DFT results

[vdW-DF-cx] tantalum vanadium carbide Ta₂VC₃ (space group P6̄, hexagonal): elastic constant C33 = 591.4 GPa, elastic constant C44 = 130.4 GPa
[GGA-PBE] Mo4Cr4CN7 (space group P3m1), +0.8% biaxial strain in the (0001) plane (remark: doubtful): density of states within about 0.4 eV of the Fermi level = 0.595 states/eV per atom, energy relative to the unstrained cell = 2.420 meV/atom, mean in-plane stress, positive in tension = 5.194 GPa
[GGA-PBEsol] TiSiC₂ (space group P3m1, trigonal), +2% biaxial strain in the (0001) plane: lattice constant a = 3.242 Å, lattice constant c = 10.44 Å, density = 3.494 g/cm³, mean distance to the nearest neighbour = 1.945 Å, shortest distance from C to its first shell of neighbours = 1.893 Å, longest distance from C to its first shell of neighbours = 2.070 Å
[GGA-PBE] Ge3Si3N8 (space group R3), -4.5% biaxial strain in the (0001) plane, other dimensions held (remark: doubtful): hole mass (harmonic mean over directions) = 1.291 m_e
[GGA-PBEsol] Al6PN5 (space group P31m): bulk modulus = 171 GPa
[SevenNet-l3i5 (machine-learned potential)] antiperovskite Co₃InN, +2% uniaxial strain along [111]: volume = 11 Å³/atom
[GGA-PBE] Ni-Al-Bi compound Ni₆AlBi (space group Pmm2, orthorhombic): volume = 13 Å³/atom
[PET-OMat-S (machine-learned potential)] copper gallium aluminum sulfide Cu₂GaAlS₄ (space group I4̄, tetragonal): formation energy = -0.7 eV/atom
[DFT-LDA] Zn-Pb compound Zn₂Pb (space group Fd3̄m, cubic): density of states within about 0.2 eV of the Fermi level = 0.421 states/eV per atom
[GGA-PBE] wurtzite ZnO (space group P6₃mc, hexagonal), +1.5% biaxial strain in the (0001) plane: volume = 13 Å³/atom [experimental value: unstrained ZnO (P63mc): volume 11.90 Å³/atom (293 K, diffraction)]
[GGA-PBE] Li₂SrTaNbO₇ (space group Cmcm, orthorhombic): electron effective mass = 0.43 m_e
[MACE-MPA-0 (machine-learned potential)] Fe-Co-Ni compound Fe₃Co₂Ni (space group Cmmm, orthorhombic), +0.75% biaxial strain in the (010) plane: energy relative to the unstrained cell = 1.502 meV/atom, mean in-plane stress, positive in tension = 2.716 GPa
[PBEsol+U] cesium silver fluoride CsAgF₂ (space group R3̄m, rhombohedral) (remark: doubtful): hole mass (harmonic mean over directions) = 2.181 m_e
[vdW-DF-C09] Ga₂AlSbAs₂ (space group P3m1, trigonal): formation energy = -0.2 eV/atom
[GGA-PBEsol] Sr6CGeO2 (space group Imm2): volume = 24 Å³/atom
[GGA-PBEsol] lithium indium gallium arsenide Li₄In₂GaAs (space group R3̄m, rhombohedral), +1.6% uniaxial strain along [11-20], other dimensions held: density of states within about 0.2 eV of the Fermi level = 0.292 states/eV per atom, energy relative to the unstrained cell = 0.843 meV/atom, uniaxial stress, positive in tension = 1.137 GPa
[GGA-PBE] magnesium nickel oxide MgNiO₂ (space group P3̄m1, trigonal) (remark: doubtful): magnetic moment = 0.3 μB/atom
[r²SCAN] YBr3 (space group Pm-3m): bulk modulus = 32 GPa
[GGA-PBE] sodium molybdenum sulfide NaMoS₃ (space group Pm3̄m, cubic), at 3 GPa: volume = 21 Å³/atom
[GGA-PBEsol] HfTi2TaO8 (space group Imm2), on the lattice of HfTi2VO8: density of states within about 0.4 eV of the Fermi level = 0.427 states/eV per atom, spin polarisation near the Fermi level = 33.36 %, largest spin moment on one atom = 0.322 μB
[r²SCAN] tungsten molybdenum oxide WMoO₆ (space group P4mm, tetragonal), +2% biaxial strain in the (001) plane, other dimensions held: longest distance from Mo to its first shell of neighbours = 1.926 Å
[GGA-PBEsol] MgSnSTe (space group P4/mmm, tetragonal), at 0.5 GPa: calculated band gap = 0.0 eV
[GGA-PBE] Rb₂Mg₂SbBi (space group P4mm, tetragonal), on the lattice of K2Mg2SbBi: mean distance to the nearest neighbour = 3.196 Å, mean distance from the Rb site to its 9 nearest neighbours = 3.774 Å
[r²SCAN] hafnium oxide HfO₂ (space group P4₂/nmc, tetragonal): Young's modulus (Hill average) = 174.7 GPa, elastic constant C11 = 395.4 GPa, elastic constant C12 = 246.4 GPa, elastic constant C13 = 70.10 GPa, elastic constant C33 = 314.0 GPa [experimental value: HfO2 (monoclinic, P21/c): Young's modulus 240 GPa (298 K)]